crystal & space group & theory & mean atomic volume [Å³/atom] & experimental value \\
\hline
TlGePS & Pmn21 & r2SCAN+rVV10 & 25 & - \\
CsPt2P2 & I4/mmm, #139 & r2SCAN+rVV10 & 24 & - \\
PdGa5 & I4/mcm, #140 & r2SCAN & 17 & volume 17.33 Å³/atom (diffraction) \\
CsAlW2O8 & P-3m1 & r2SCAN & 18 & - \\
CsCl-type YAg & - & PBE & 24 & volume 23.70 Å³/atom (diffraction) \\
Ho5Ir3 & P63/mcm, #193 & r2SCAN & 23 & - \\
chalcopyrite CuInTe2 & - & r2SCAN+rVV10 & 30 & volume 29.33 Å³/atom (diffraction) \\
Mg2Zr5N8 & Immm, #71 & r2SCAN & 14 & - \\